First-principles data

MgIn2HfO6 (R3, No. 146) / DFT (PBEsol) / static permittivity 14.6
InGa6P7 (Imm2, No. 44), (001)-plane biaxial strain: +2.4% / MACE-MPA-0 (machine-learned potential) / volume 22.2 Å³/atom
ordered Mg0.25Zn0.75S0.5Se0.5 (P3m1, No. 156), fixed CdZn3S2Se2 cell / DFT (PBEsol) / calculated smallest direct gap 1.481 eV
stannite Cu2HgGeS4 (I-42m, No. 121) / PET-OMAD-S (machine-learned potential) / volume 19.4 Å³/atom; vs experimental value: volume 19.84 Å³/atom (diffraction)
MgGeN2 (R-3m) / PET-MAD-S 1.6 (machine-learned potential) (remark: doubtful: the cell is unstable against strain in DFT) / bulk modulus 89 GPa
ZrSi2C3 (Imm2, No. 44), (100)-plane biaxial strain: -1.2% / r²SCAN-L / calculated smallest direct gap 0.446 eV
HfSiC2 (Pmn21, No. 31) / DFT (PBEsol) / elastic Debye temperature 612.5 K
Al2AsSb (I-42d) / r2SCAN meta-GGA / volume 26.0 Å³/atom
BaSnHgO2Cl2 (Cm, No. 8), fixed SnPbHgO2Cl2 cell / r2SCAN meta-GGA / static permittivity 13.6
Ta5Cr (P4/mmm, No. 123) / r2SCAN meta-GGA (remark: without LO-TO splitting) / top optical phonon 228 cm-1
YCuNiP2 (I-4m2) / PET-OMat-S (machine-learned potential) (remark: without LO-TO splitting) / top optical phonon 349 cm-1
epsilon-Fe2N-type V2C / DFT (PBEsol) (remark: without LO-TO splitting) / top optical phonon 739 cm-1
ordered AlP0.5As0.5 (P21/m, No. 11) / r2SCAN meta-GGA / hole mass (harmonic mean over directions) 0.209 m_e / shear modulus (Hill average) 44.41 GPa / Young's modulus (Hill average) 111.1 GPa / Poisson's ratio (Hill average) 0.251 / Vickers hardness (empirical estimate) 6.705 GPa
ZrCuSn (P63mc, No. 186), (0001)-plane biaxial strain: +1% / HSE06 hybrid DFT / lowest optical phonon at the zone centre (negative if imaginary) 81.46 cm⁻¹
4H-SnS2 (P63mc, No. 186), [1-100], [0001] shear strain component = +1.12% / SCAN+rVV10 / energy relative to the unstrained cell 0.037 meV/atom / shear stress 0.062 GPa
WAu3 (Pmmm, No. 47), fixed WPt3 cell / EAM (force field) (remark: without LO-TO splitting) / top optical phonon 165 cm-1
Mn2PtNi9 (P-3m1, No. 164) / LDA (VWN) / density of states within about 0.4 eV of the Fermi level 1.414 states/eV per atom / spin polarisation near the Fermi level -11.52 % / largest spin moment on one atom 3.155 μB
B4P3Sb (Amm2), +1.5% uniaxial strain along [001] / PET-MAD-S 1.6 (machine-learned potential) / energy relative to the unstrained cell 2.225 meV/atom / uniaxial stress, positive in tension 3.695 GPa
Sr2Mn2OTe2F2 (I4/mmm, No. 139), -1.5% [110] uniaxial strain, lateral dimensions fixed / DFT (PBEsol) (remark: without LO-TO splitting) / top optical phonon 362 cm-1
Hf4IrAu (P4/mmm, No. 123) / HSE06 hybrid DFT / density of states within about 0.2 eV of the Fermi level 0.338 states/eV per atom
InSiTe2S (C2, No. 5) / BEEF-vdW / energy of formation -0.34 eV/atom
Mo3B2 (P4/mbm, No. 127) / AM05 / calculated band gap 0.00 eV
Pb2MgN6C6O6 (R-3) / MACE-MPA-0 (machine-learned potential) / elastic constant C44 6.74 GPa / Poisson's ratio (Hill average) 0.366
ZrRu2Si (Fm-3m, No. 225), uniaxial [001] strain of -3% / PET-MAD-S 1.6 (machine-learned potential) / energy relative to the unstrained cell 18.48 meV/atom / uniaxial stress, positive in tension -13.76 GPa
Zr2Sb (P4/nmm) / HSEsol / calculated band gap 0.00 eV
NbSnS2Se2 (P-3m1), -2.4% biaxial strain in the (0001) plane / r²SCAN+D3(BJ) (remark: without LO-TO splitting) / top optical phonon 385 cm-1
C15 NbCr2 / DFT (PBEsol) / lowest optical phonon at the zone centre (negative if imaginary) 195.6 cm⁻¹
CaTiZnGa (F-43m, No. 216) / DFT (PBEsol) / energy of formation -0.12 eV/atom
TiNb5W2Al4 (I4mm), +3.6% shear strain between [110] and [001] / AM05 / density of states within about 0.4 eV of the Fermi level 0.755 states/eV per atom
AuInS2 (R-3m, No. 166) / r2SCAN meta-GGA / volume 23.8 Å³/atom
CsKSe (P4/nmm, No. 129) / DFT (PBEsol) / lowest optical phonon at the zone centre (negative if imaginary) 41.59 cm⁻¹ / mean electronic relative permittivity 3.929 / long-wavelength refractive index (mean over directions) 1.982 / birefringence (extraordinary less ordinary index) 0.055
ZrTiGe (P4/nmm) / r2SCAN meta-GGA / density 6.464 g/cm³ / mean distance to the nearest neighbour 2.741 Å / lattice constant a 3.828 Å / lattice constant c 7.422 Å / shortest distance from Ti to another atom 2.707 Å